First-principles data

With r²SCAN, we obtain for Ge₅SnSe₄Te₂ (No. 25) a lattice parameter a of 3.754 Å, a cell parameter along the b axis of 11.90 Å, a length of lattice vector c of 6.957 Å, a ρ_calc of 5.626 g/cm^3 and a mean nearest-neighbor separation of 2.721 Å.

With PBEsol, we obtain for Mn₂CoIn (No. 216) (remark: doubtful) a lattice parameter a of 5.963 Å, a ρ_calc of 8.885 g/cm^3, a mean nearest-neighbor separation of 2.582 Å, a shortest Mn–neighbor distance in the first coordination shell of 2.582 Å and a first-shell Mn bond distance (max.) of 2.582 Å. In experiments on it, a = 6.142 Å (polycrystal, powder XRD).

Calculations on Y₂BiO₂ (No. 139) (7.5 GPa) with r²SCAN yield a lattice parameter a of 3.782 Å, a length of lattice vector c of 12.98 Å, a ρ_calc of 7.493 g/cm^3, a mean nearest-neighbor separation of 2.438 Å, a shortest O–neighbor distance in the first coordination shell of 2.192 Å and a first-shell O bond distance (max.) of 2.192 Å. When Y2BiO2 (ThCr2Si2 type, I4/mmm) at ambient pressure is measured, a = 3.872, c = 13.235 Å (polycrystal, nominal O content x = 1.4, reductive, powder XRD Rietveld).

Calculations on C12H12N2Te2 (P-1) with HSE06+D3 yield a lattice parameter a of 6.785 Å, a cell parameter along the b axis of 7.691 Å, a length of lattice vector c of 7.701 Å, a ρ_calc of 2.228 g/cm^3, a mean nearest-neighbor separation of 1.216 Å and a shortest C–neighbor distance in the first coordination shell of 1.082 Å.